Li2CN2 (I4/mmm), +2% uniaxial strain along [001], other dimensions held; GGA-PBEsol; hole conductivity effective mass (directional harmonic mean): 1.128 m_0; E_strained − E_unstrained: 1.789 meV atom⁻¹; tension-positive uniaxial stress: 2.776 GPa
hexagonal Li3P (P63/mmc), +1.5% biaxial strain in the (11-20) plane, other dimensions held; GGA-PBEsol; hole conductivity effective mass (directional harmonic mean): 0.599 m_0; E_strained − E_unstrained: 2.091 meV atom⁻¹; mean in-plane normal stress in the tension-positive convention: 1.494 GPa
cubic antiperovskite Ca₃NSb, under uniaxial strain of -0.8% in the [001] direction; GGA-PBEsol (remark: doubtful: the gap is so narrow that the bands may be inverted); hole conductivity effective mass (directional harmonic mean): 0.141 m_0
2H-AgGaO₂; LDA (remark: doubtful); hole conductivity effective mass (directional harmonic mean): 1.503 m_0
zinc-blende GaP (F4̄3m), (001) in-plane biaxial strain of +0.5%; GGA-PBE; hole conductivity effective mass (directional harmonic mean): 0.211 m_0 [measured: unstrained GaP (F-43m): hole mass 0.67 m_e (300 K)]
orthorhombic OP₂Si₂ (Cmc2₁); WC; hole conductivity effective mass (directional harmonic mean): 0.691 m_0
cubic F₂Sr (Fm3̄m), using the HgF₂ cell parameters; optB88-vdW (remark: doubtful); hole conductivity effective mass (directional harmonic mean): 2.032 m_0
iron pyrite (FeS₂), 5 GPa; GLLB-SC (remark: doubtful); hole conductivity effective mass (directional harmonic mean): 2.245 m_0
BP (P-6m2); rev-vdW-DF2 (remark: doubtful); hole conductivity effective mass (directional harmonic mean): 0.324 m_0
hexagonal InNaO₂ (P6₃/mmc); SCAN (remark: doubtful); hole conductivity effective mass (directional harmonic mean): 2.003 m_0
hexagonal CdSe, 4 GPa; rSCAN; hole conductivity effective mass (directional harmonic mean): 0.272 m_0 [measured: CdSe (P63mc) at ambient pressure: hole mass 0.6 m_e (density-of-states)]
rhombohedral ordered AlP₀.₂₅As₀.₇₅ (R3m); GGA-PBEsol; hole conductivity effective mass (directional harmonic mean): 0.264 m_0; modulus of rigidity (Hill average): 40.86 GPa; Young's modulus E in the Hill approximation: 103.9 GPa; c11: 138.0 GPa; c12: 48.66 GPa
TiSiC2 (R3m); PW91; hole conductivity effective mass (directional harmonic mean): 1.373 m_0
tetragonal ordered AlP₀.₅Sb₀.₅ (P4̄m2), 2 GPa; GGA-PBE; hole conductivity effective mass (directional harmonic mean): 0.244 m_0
cubic TeZn, +1% biaxial strain in (001), no Poisson relaxation; GGA-PBEsol; hole conductivity effective mass (directional harmonic mean): 0.177 m_0; E_strained − E_unstrained: 0.890 meV atom⁻¹ [measured: unstrained TeZn (F-43m): hole mass 0.65 m_e (298 K)]
wurtzite SiGe (P63mc), -2.4% biaxial strain in the (0001) plane; r²SCAN; hole conductivity effective mass (directional harmonic mean): 0.199 m_0; E_strained − E_unstrained: 17.87 meV atom⁻¹; mean in-plane normal stress in the tension-positive convention: -5.726 GPa
1T-S₂Sn; optB86b-vdW; hole conductivity effective mass (directional harmonic mean): 0.698 m_0
rhombohedral AgCNO (R3m); GGA-PBEsol; hole conductivity effective mass (directional harmonic mean): 1.197 m_0
rock-salt BrNa (Fm3̄m), 6 GPa; GGA-PBEsol; hole conductivity effective mass (directional harmonic mean): 0.793 m_0; modulus of rigidity (Hill average): 19.05 GPa; Young's modulus E in the Hill approximation: 50.44 GPa; c11: 106.7 GPa; c12: 18.31 GPa [measured: BrNa (Fm-3m) at ambient pressure: Young's modulus 29 GPa, C11 48 GPa (4.2 K); BrNa (NaCl type, Fm-3m) at ambient pressure: C12 10.13 GPa (single crystal, 298 K, adiabatic); BrNa (cubic, Fm-3m) at ambient pressure: shear modulus 11 GPa (293 K, polycrystal average from single-crystal data)]
tetragonal ordered Cd₀.₅Zn₀.₅Te (P4̄m2); GGA-PBEsol; hole conductivity effective mass (directional harmonic mean): 0.156 m_0; modulus of rigidity (Hill average): 18.02 GPa; Young's modulus E in the Hill approximation: 47.86 GPa; c11: 74.39 GPa; c12: 25.20 GPa
fluorite CaF₂; LDA; hole conductivity effective mass (directional harmonic mean): 1.805 m_0
rock-salt OZn, 3 GPa; WC; hole conductivity effective mass (directional harmonic mean): 0.755 m_0 [measured: OZn (wurtzite, P63mc) at ambient pressure: hole mass 0.59 m_e]
trigonal CaP₂Zn₂ (P3̄m1), -3% axial strain along [0001] at fixed cross-section; r²SCAN; hole conductivity effective mass (directional harmonic mean): 0.270 m_0; E_strained − E_unstrained: 7.230 meV atom⁻¹; tension-positive uniaxial stress: -4.319 GPa
half-Heusler TiNiGe (F-43m); rSCAN; hole conductivity effective mass (directional harmonic mean): 0.811 m_0; modulus of rigidity (Hill average): 94.53 GPa; Young's modulus E in the Hill approximation: 237.3 GPa; c11: 270.7 GPa; c12: 107.2 GPa
zinc-blende AsGa; r²SCAN; hole conductivity effective mass (directional harmonic mean): 0.116 m_0 [measured: hole mass 0.47 m_e (zincblende, 300 K)]
tetragonal ordered Sc₀.₇₅Al₀.₂₅N (I4/mmm), (001) in-plane biaxial strain of -0.5%; optB88-vdW; hole conductivity effective mass (directional harmonic mean): 0.327 m_0
InAlN2 (R3m), -1.6% biaxial strain in the (0001) plane; GGA-PBEsol; hole conductivity effective mass (directional harmonic mean): 0.337 m_0; E_strained − E_unstrained: 7.300 meV atom⁻¹; mean in-plane normal stress in the tension-positive convention: -5.641 GPa
trigonal B₂GaN₂P (P3m1), using the AlB₂N₂P cell parameters; GGA-PBE; hole conductivity effective mass (directional harmonic mean): 0.376 m_0
ZB InP, 2 GPa; GGA-PBE; hole conductivity effective mass (directional harmonic mean): 0.148 m_0 [measured: InP (F-43m) at ambient pressure: hole mass 0.64 m_e (weighted average)]
wurtzite SZn (P6₃mc), -3% biaxial strain in (112̄0), no Poisson relaxation; GGA-PBEsol; hole conductivity effective mass (directional harmonic mean): 0.447 m_0; E_strained − E_unstrained: 23.86 meV atom⁻¹; mean in-plane normal stress in the tension-positive convention: -6.351 GPa [measured: unstrained SZn (P63mc): hole mass 0.49 m_e (in the basal plane, top)]
Cu3VSe4 (P-43m); r²SCAN; hole conductivity effective mass (directional harmonic mean): 0.608 m_0
hexagonal ordered Mg₀.₅Zn₀.₅O (P6̄m2), (0001) in-plane biaxial strain of -2%; r2SCAN+D3(BJ); hole conductivity effective mass (directional harmonic mean): 1.018 m_0